Simulation summary

HSE run on wolframite-type zinc tungstate, +2% uniaxial strain along [010] (remark: without LO-TO splitting) finished: maximum zone-center phonon frequency (no LO-TO splitting) = 924 cm⁻¹; vs experimental value: unstrained ZnWO4 (P2/c): highest zone-centre phonon = 906.9 cm⁻¹ (Raman scattering)
HSE run on Ga3TlSr2P4 in Cm, #8 finished: formation energy = -0.66 eV per atom
r²SCAN run on Cs2PbBr4 in C2/m (remark: doubtful) finished: hole effective mass (harmonic mean over directions) = 1.928 m_0
vdW-DF-C09 run on Al4NiLaGe2 in R-3m, #166, +2% biaxial strain in the (0001) plane finished: electronic DOS in a window of about ±0.2 eV centered on the Fermi energy = 0.250 states/eV per atom